Computed values

V$_8$Co (110) surface [I4/mmm, no. 139], 6.2 Å thick by MACE-MPA-0 (machine-learned potential) -> surface energy σ 2.57 J m-2
Sr$_4$Cd$_2$BiSb$_3$ [Cm, no. 8] by DFT-PBEsol -> m$_h$* (harmonic average over directions) 0.141 mₑ, enthalpy of mixing ΔH$_{mix}$ from the Cmc21 end members Sr$_2$CdSb$_2$ and Sr$_2$CdBi$_2$ 0.950 meV/atom
Ti$_2$WMoTe$_8$ [P$\bar{6}$m2, no. 187], $\mathrm{Nb_{W}}$, 1-in-4 replacement by rVV10 -> cell parameter a 3.706 Å, c-axis lattice parameter 27.79 Å, average of the 6 shortest interatomic distances from the doping site 2.826 Å, relative change in volume per atom 0.291 %
SnO2 [Fd-3m] by DFT-PBEsol -> mean atomic volume 14.9 Å3/atom; vs experimental value: SnO2 (P42/mnm): volume 11.92 Å³/atom (diffraction)
TaIr$_3$ [R$\bar{3}$m, no. 166], $\mathrm{Nb_{Ta}}$ (site 1 of 2), 1-in-12 replacement by optB88-vdW -> DOS within ~0.4 eV of E$_F$ 0.412 states/eV per atom
Hf2Ir [I4/mcm] by WC -> DOS within ~0.4 eV of E$_F$ 0.931 states/eV per atom
Cu$_4$MnTe$_4$ (001) surface [I$\bar{4}$2m, no. 121], 5.9 Å thick by DFT-PBEsol -> theoretical band-gap energy 0.00 eV
hexagonal Nb$_5$Ge$_3$ by DFT-HSE06 -> DOS within ~0.4 eV of E$_F$ 0.512 states/eV per atom
Ba$_3$Au$_4$ [R$\bar{3}$, no. 148], $\mathrm{Pt_{Au}}$ (site 1 of 3), 1-in-16 replacement by optB88-vdW (remark: doubtful: it includes the strain energy of another functional's geometry) -> ΔE$_{sub}$ -0.12 eV
NbWSnS$_6$ [Cm, no. 8], 2D sheet, layer count 1 by rVV10 -> formation energy from the elements -0.59 eV/atom
Ag$_2$ZnSiSe$_2$Te$_2$ [Fmm2, no. 42] by PET-OMAD-S (machine-learned potential) -> formation energy from the elements -0.19 eV/atom
Ti$_5$Si$_4$ [P4$_1$2$_1$2, no. 92], $\mathrm{As_{Si}}$ (site 2 of 2), 1-in-16 replacement by TM -> DOS within ~0.4 eV of E$_F$ 0.600 states/eV per atom
Cd2ZnSe3 [P31m], (10-10) surface, 18.8 Å film by DFT-PBEsol -> EA 4.52 eV
BaInAlTe$_4$ [P4/nbm, no. 125] by DFT-r2SCAN -> m$_e$* 0.26 mₑ
VCuAl (001) surface [P4/nmm, no. 129], 8.4 Å thick by DFT-HSE06 -> theoretical band-gap energy 0.00 eV
InSb$_5$Se$_4$Te$_5$, 2D sheet by DFT-PBEsol (remark: doubtful) -> E$_{vac}$ − E$_{VBM}$ 4.92 eV
AgGa$_2$Al$_5$ [C2/m, no. 12], $\mathrm{Cu_{Ag}}$, 1-in-4 replacement by HSE12s -> DOS within ~0.4 eV of E$_F$ 0.303 states/eV per atom
TiMnPtAl [F-43m], Co substituting for Pt, 1 in 8 by r²SCAN+rVV10 -> net μ$_{spin}$ per cell 5 Bohr magnetons, max. atomic spin moment m$_s$ 4.058 Bohr magnetons
Zr6AuGa [Pm-3], neutral He interstitial, 32-atom cell by DFT-PBEsol -> DOS within ~0.4 eV of E$_F$ 0.822 states/eV per atom
CsTiSeS$_2$ (110) surface [P$\bar{1}$, no. 2], 10.3 Å thick by DFT-HSE06 -> theoretical band-gap energy 1.08 eV
orthorhombic Ga$_2$Se$_3$, $\mathrm{Cd_{Ga}}$, 1-in-18 replacement by DFT-PBEsol -> ΔE$_{sub}$ 0.58 eV
RuNi2Cu2Al5 [P4/mmm], (110) surface, 6.3 Å film by DFT-r2SCAN -> surface energy σ 1.67 J m-2
BaGa$_3$Si [I4mm, no. 107], neutral $\mathrm{Ba_{i}}$, relative to the pure elements, supercell of 45 atoms by DFT-PBEsol -> ΔE$_f$ 3.65 eV
ScTe [P6$_3$/mmc, no. 194], $\mathrm{Cd_{Sc}}$, 1-in-16 replacement by DFT-PBEsol -> ΔE$_{sub}$ 2.31 eV
NbW$_2$SSe$_5$ [Cm, no. 8] by SCAN+rVV10 (remark: doubtful: it includes the strain energy of another functional's geometry) -> formation energy from the elements -0.71 eV/atom
RuCo$_2$Ni [P$\bar{6}$m2, no. 187], $\mathrm{In_{Ru}}$, 1-in-9 replacement by DFT-PBEsol -> DOS within ~0.4 eV of E$_F$ 1.255 states/eV per atom, spin polarisation in the vicinity of the Fermi level -33.11 %, net μ$_{spin}$ per cell 32.54 Bohr magnetons, max. atomic spin moment m$_s$ 1.583 Bohr magnetons
LaFeF$_6$ (001) surface [Fm$\bar{3}$m, no. 225], 4.3 Å thick by DFT-r2SCAN -> net magnetic moment μ 0.62 μB per atom
Pt$_2$Ni (001) surface [I4$_1$/amd, no. 141], 11.4 Å thick by vdW-DF-C09 -> net magnetic moment μ 0.49 μB per atom
MgZn$_3$S$_3$Te [Pm, no. 6], $\mathrm{Li_{Zn}}$ (site 3 of 3), dopant: Li, 16.7% by mBEEF (remark: doubtful: the k-mesh, or the interpolation on it, may be too coarse) -> net μ$_{spin}$ per cell 0.500 Bohr magnetons, max. atomic spin moment m$_s$ 0.132 Bohr magnetons
Mg$_3$AuAg$_2$ [P$\bar{3}$m1, no. 164], neutral $\mathrm{V_{Mg}}$ (next to 7 Ag and 1 Au), relative to the pure elements, supercell of 36 atoms by MS-B86bl (remark: doubtful: it includes the strain energy of another functional's geometry) -> ΔE$_f$ 1.53 eV
Ni$_3$Al$_2$ [Fdd2, no. 43], $\mathrm{Pt_{Ni}}$ (site 1 of 2), 1-in-18 replacement by DFT (LDA) (remark: doubtful: it includes the strain energy of another functional's geometry) -> ΔE$_{sub}$ -0.48 eV
Ti2Al [P-62m] by DFT-HSE06 -> DOS within ~0.4 eV of E$_F$ 0.439 states/eV per atom